According to MACE-MPA-0 (machine-learned potential), TaMg₄Ca (P6̄m2, No. 187) has an E_f of 0.3 eV atom⁻¹.
According to DFT (PBE), Nb₂TaSrO₆ (Amm2, No. 38) (uniaxial [001] strain of +0.8%) has a mean density of states in a window of roughly ±0.2 eV centred on E_F of 0.299 states/eV per atom.
According to MACE-MPA-0 (machine-learned potential), ordered Zr₀.₇₅Ti₀.₂₅S₂ (Pmm2, No. 25) has an atomic volume of 25 A^3/atom.
According to r²SCAN+SOC, Ta₂ZrC₃ (P3̄m1, No. 164) has a mean density of states in a window of roughly ±0.2 eV centred on E_F of 0.274 states/eV per atom.
At the DFT (r2SCAN) level, LiFeNbO4 (Imma) (spins ferromagnetic) (remark: doubtful: it includes the strain energy of another functional's geometry) shows an E_f of -2.2 eV atom⁻¹.
At the DFT (PBEsol) level, ordered Sc₀.₅In₀.₅N (P6̄m2, No. 187) ([0001] axis strained by +3.6%, remaining dimensions unchanged) shows a frequency of the lowest Γ-point optical mode (negative values denote imaginary frequencies) of -113.8 cm-1.
According to DFT (PBEsol), NiPdSi₂ (P2₁, No. 4) (uniaxial [001] strain of -0.75%) (remark: doubtful) has a mean transverse normal strain of 0.267 %.
According to PET-OMat-S (machine-learned potential), ordered SrZn₂.₅Cd₂.₅ (P6̄m2, No. 187) has an atomic volume of 23 A^3/atom.
According to DFT (r2SCAN), VSnPtSe6 (P3m1) (+2% biaxial strain in the (0001) plane, other dimensions held) has a calculated E_g of 0.0 eV.
At the MACE-MPA-0+D3(BJ) (machine-learned potential) level, Ga₆AsN₅ (P31m, No. 157) (under biaxial strain of +1.2% in the (0001) plane) shows an atomic volume of 13 A^3/atom.
At the DFT (LDA) level, GaIn₃SbP₃ (R3m, No. 160) (under biaxial strain of -0.5% in the (0001) plane) shows a lattice constant a of 8.258 Å, a cell parameter along the c axis of 10.27 Å, a ρ of 5.165 g cm⁻³, a mean nearest-neighbour (NN) spacing of 2.466 Å, a minimum distance from Sb to its nearest neighbors of 2.574 Å and a d_max from Sb to its first coordination shell of 2.700 Å.
According to DFT (PBEsol), CaAlGe (P-6m2) has a mean density of states in a window of roughly ±0.2 eV centred on E_F of 0.343 states/eV per atom and an avg. Fermi velocity v_F of 6.812 10⁵ m/s.
According to DFT (PBE), spinel nickel cobalt sulfide (uniaxial [001] strain of -3%) has a mean density of states in a window of roughly ±0.4 eV centred on E_F of 0.526 states/eV per atom.
According to DFT (LDA), 10H-ZnS (P63mc) (+4.5% uniaxial strain along [0001], other dimensions held) has an E_strained − E_unstrained of 17.22 meV atom⁻¹ and a uniaxial normal stress (compression negative) of 6.290 GPa.
At the DFT (PBEsol) level, Zn₂CdO₃ (Cm, No. 8) (uniaxial [010] strain of -1%) shows an atomic volume of 13 A^3/atom.
As measured, unstrained SnS2 (P-3m1) has a smallest direct gap of 2.88 eV (optical measurement). At the PBE+D3(BJ) level, 2H-tin disulfide (P3̄m1, No. 164) (under biaxial strain of +1.6% in the (0001) plane) shows a calculated minimum direct energy gap of 1.282 eV.
According to DFT (LDA), Al5InSb6 (P31m) (-2% biaxial strain in the (0001) plane) has a lattice constant a of 7.395 Å, a cell parameter along the c axis of 7.254 Å, a ρ of 4.738 g cm⁻³, a mean nearest-neighbour (NN) spacing of 2.631 Å, a minimum distance from Sb to its nearest neighbors of 2.608 Å and a d_max from Sb to its first coordination shell of 2.785 Å.
At the SevenNet-0 (machine-learned potential) level, PdCo₂Fe (P4mm, No. 99) shows an elastic stiffness constant C44 of 94.94 GPa, a Hill-averaged Poisson ratio of 0.213, a speed of sound (longitudinal, polycrystalline) of 4.042 km/s, a shear sound speed (polycrystalline) of 2.442 km/s and a θ_D from elastic constants of 347.8 K.
According to MACE-MPA-0 (machine-learned potential), ordered Si₀.₅Ge₀.₅ (R3̄m, No. 166) (under biaxial strain of -0.5% in the (112̄0) plane) has an E_strained − E_unstrained of 0.545 meV atom⁻¹ and an average of the two in-plane principal stresses (tension taken as positive) of -0.807 GPa.
At the DFT (PBEsol) level, WCeCa₂S₆ (P4/mmm, No. 123) shows a spin polarization near the Fermi level of 11.28 %.
At the DFT (LDA) level, ZrPtAs2Br2 (Pm) (on the lattice of ZrPtP2Br2) (remark: doubtful) shows a mean density of states in a window of roughly ±0.2 eV centred on E_F of 0.385 states/eV per atom.
At the DFT (r2SCAN) level, CdRb₄AsP (R3m, No. 160) shows a hole effective mass (harmonic mean over directions) of 2.122 m_0.
At the DFT (PBEsol) level, Tl2Cu2SnS4 (Ibam) (+2.4% biaxial strain in the (100) plane) shows a d_max from S to its first coordination shell of 2.465 Å and a relative change in the (100) interplanar spacing of -2.675 %.
At the DFT (PBEsol) level, Al₇NiPt₂Ru₄ (P4mm, No. 99) (uniaxial [110] strain of -1.2%) shows an atomic volume of 13 A^3/atom.